Pt2GeSi (Pmc21) by PBE -> volume 16.2 Å³ per atom
rhombohedral ZrSSe (R3m, no. 160), atomically thin sheet, 3 monolayers by PBE+D2 -> computed band gap 0.36 eV; vs experiment: bulk ZrSSe (alloy, P-3m1): band gap = 1.32 eV (optical absorption)
SnCdTe2 (R-3m), (11-20) surface, 4.4 Å film by LDA -> electron affinity 4.38 eV
Ag3Sb (Pmmn), (100) surface, 9.6 Å film by PBEsol -> mean distance to the nearest neighbour 2.887 Å, distance between the film's outermost nuclei 7.297 Å, shortest distance between two atoms 2.863 Å
orthorhombic ordered Hf₀.₅Ti₀.₅O₂(010) surface (P2₁2₁2, no. 18), 5.1 Å thin film by PBE -> electron affinity 3.70 eV
AgIn (Pm) by PET-MAD-S 1.6 (machine-learned potential) -> formation energy -0.01 eV per atom
trigonal ordered PtS₀.₄Se₁.₆ (P3̄m1, no. 164), Cl(Se) (site 2 of 4), 1 in every 32 substituted by GFN1-xTB (tight binding) -> density of states within about 0.4 eV of the Fermi level 0.331 states/eV per atom
monoclinic ordered In₀.₇₅Al₀.₂₅P(010) surface (Cm, no. 8), 4.1 Å thin film by HSE06@PBE -> electron affinity 3.39 eV
orthorhombic Ru₃Pt (Imm2, no. 44), V(Pt)⁰, 36-atom host supercell, Ru-rich regime by MACE-MPA-0 (machine-learned potential) -> formation energy 2.58 eV
trigonal MoSiC₂(112̄0) surface (P3m1, no. 156), 7.7 Å thin film by r2SCAN -> density of states within about 0.2 eV of the Fermi level 0.454 states/eV per atom
beta-Si₃N₄(0001) surface, 4.4 Å thin film by HSE06@PBE -> ionization energy 6.75 eV
rutile-type SiO₂, B(Si), 1 in every 8 substituted by PBE -> lattice constant a 4.291 Å, lattice constant c 2.667 Å, mean distance from the doped site to its 6 nearest neighbours 1.940 Å, change in volume per atom 1.688 %